Calculated properties

MACE-MPA-0+D3(BJ) (machine-learned potential) gives Hg7Se2Te5 [Cm, No. 8] a shear modulus (Hill average) of 12.10 GPa, a Young's modulus (Hill average) of 32.90 GPa, a highest zone-centre vibration of the computed cell of 150.4 cm⁻¹, a Poisson's ratio (Hill average) of 0.360, a longitudinal speed of sound in a polycrystal of 2.673 km/s and a transverse speed of sound in a polycrystal of 1.250 km/s.
PET-MAD-S 1.6+D3(BJ) (machine-learned potential) gives a two-dimensional crystal of MoW2Te3SSe2 a formation energy of -0.35 eV per atom.
MACE-MPA-0 (machine-learned potential) predicts that the neutral N vacancy (V_N) (next to 6 Ti) in ordered Zr0.25Ti0.75N [Pm-3m, No. 221] (32-atom supercell, referenced to the pure elements) has a formation energy of 2.16 eV.
r2SCAN+D3(BJ) predicts that Zr-site In (In_Zr) in ZrHfSe3Te [Pm, No. 6] (1 in every 4 substituted) has a lattice constant a of 6.436 Å, a lattice constant b of 3.797 Å, a lattice constant c of 6.633 Å, a mean distance from the doped site to its 6 nearest neighbours of 2.796 Å and a change in volume per atom of 0.266 %.
DFT (PBE) gives Sn3Ga2In [I-4m2, No. 119] a volume of 25.5 Å³ per atom.
DFT (PBEsol) predicts that the (010) Ga3PAs2 surface [Imm2, No. 44] (slab thickness = 17.8 Å) has an electron affinity of 4.16 eV.
DFT (PBEsol) predicts that L12 scandium trialuminide has a volume of 16.9 Å³ per atom.
DFT (PBE) gives Al2InYO6 [R32, No. 155] a density of 5.666 g/cm³, a mean distance to the nearest neighbour of 1.966 Å, a lattice constant a of 5.275 Å, a lattice constant c of 12.91 Å, a mean distance from Y to its 3 nearest neighbours of 2.193 Å and a mean distance from In to its 3 nearest neighbours of 2.118 Å.
r2SCAN+rVV10 gives a neutral Se-on-Pt antisite (site 1 of 3) in Pt2Se3Te [P-3m1] (36-atom cell) a density of states within about 0.4 eV of the Fermi level of 0.291 states/eV per atom.
HSE06@PBE gives the (100) ordered Ga0.2Al0.8P surface [I-4, No. 82] (slab thickness = 4.3 Å) an ionization energy of 6.19 eV.
SCAN gives a (110)-oriented surface of NbN (niobium(III) nitride) [I41md, No. 109] (slab thickness = 7.1 Å) a calculated band gap of 0.19 eV. Experimentally, bulk NbN (phase not stated) has a band gap of 0 eV (a metal, no gap).
DFT (PBE) predicts that a (110) thin film of AlAs (aluminium arsenide) (approximately 10 Å thick, with P on the outermost As sites) has a mean distance to the nearest neighbour of 2.412 Å, a height between the outermost atoms of 8.223 Å and a distance from a replaced site to the nearest atom of the rest of the film of 2.370 Å.
DFT (PBEsol) gives HfZrSe4 [C2/m] a hole mass (harmonic mean over directions) of 0.280 m_e.
MACE-MPA-0 (machine-learned potential) gives a neutral In-on-Ga antisite defect (In_Ga) in GaIn2ScO6 [R3, No. 146] (40-atom supercell, referenced to the pure elements) a formation energy of 0.71 eV.
DFT (PBE) gives the neutral In vacancy (V_In) (site 2 of 2) in GaAlInN3 [Pmm2, No. 25] (24-atom supercell, referenced to the pure elements) a formation energy of 5.32 eV.
PET-OMAD-S (machine-learned potential) gives a neutral Re interstitial in hcp Re [P63/mmc] (48-atom cell, from the pure elements) a formation energy of 7.59 eV.
PET-OMAD-S+D3(BJ) (machine-learned potential) gives W3S3TeSe2 [Cm, No. 8] a bulk modulus of 82 GPa.
DFT (PBE) predicts that the (100) NbRuO4 surface [Cmmm, No. 65] (slab thickness = 9.7 Å) has a density of states within about 0.2 eV of the Fermi level of 0.802 states/eV per atom.
DFT (r2SCAN) predicts that a (10-10)-oriented surface of K2TiF6 (dipotassium hexafluorotitanate) [P-3m1, No. 164] (slab thickness = 4.9 Å) has a surface energy of 0.27 J/m².
DFT (r2SCAN) predicts that the (100) BiLa2O2 surface [I4/mmm, No. 139] (slab thickness = 8.2 Å) has a density of states within about 0.2 eV of the Fermi level of 0.303 states/eV per atom.
DFT (PBEsol) predicts that B-site Ti (Ti_B) in w-boron nitride [P63mc, No. 186] (1 in every 24 substituted) has a largest spin moment on one atom of 0.958 μB.
PW91 predicts that Sn-site In (In_Sn) (site 3 of 3) in Sn6Cu5Au [P-3m1, No. 164] (5.56% In doping) has a density of states within about 0.4 eV of the Fermi level of 0.343 states/eV per atom.
rSCAN gives the (0001) hcp cobalt metal surface (slab thickness = 12.1 Å) a work function of 5.07 eV. In the lab, it shows a work function of 5.1 eV (hcp, (0001) face, 300 K, photoemission).
AM05 gives the (010) surface of NiSi [Pmmn] (8.2 Å film) a work function of 4.61 eV. As measured, NiSi (Pnma) has a work function of 4.84 eV.
PBE+D3(BJ) predicts that a sheet of BiSb3Se4Te2 [Pm] (1 layer) has an electron affinity of 4.60 eV.
r2SCAN+D3(BJ) predicts that the neutral As vacancy (V_As) in Zn2SiGeAs4 [I-4, No. 82] (supercell of 40 atoms) has a calculated widest gap near the Fermi level of 0.504 eV and a calculated gap between filled and empty levels of 0.000 eV.
DFT (PBEsol) gives C-site P (P_C) (site 1 of 5) in 15R-carborundum (1 in every 20 substituted) (remark: doubtful) a substitution energy of 2.41 eV.
DFT (PBE) gives the (11-20) surface of InAlN2 [P3m1] (8.3 Å film) an electron affinity of 4.32 eV.
DFT (PBE) gives a (110) thin film of VHfO4 (~7 Å thick ({100} of the parent tetragonal lattice), outermost O replaced by Se) a density of states within about 0.2 eV of the Fermi level of 0.399 states/eV per atom, a spin polarisation near the Fermi level of 71.83 % and a largest spin moment on one atom of 1.533 μB.
DFT (PBE) predicts that a (110) thin film of CdS (cadmium monosulfide) (approximately 15 Å thick, with Se on the outermost S sites) has an ionization energy of 5.74 eV.
optB88-vdW gives the (111) fcc palladium surface (slab thickness = 11.2 Å) (remark: doubtful: it includes the strain energy of another functional's geometry) a surface energy of 1.52 J/m². Measurements on Pd (fcc, Fm-3m) find a mean surface energy of 2.1 J/m².
WC gives the (100) surface of Sr2GaSbO6 [I4/m] (8.3 Å film) an ionization energy of 5.79 eV.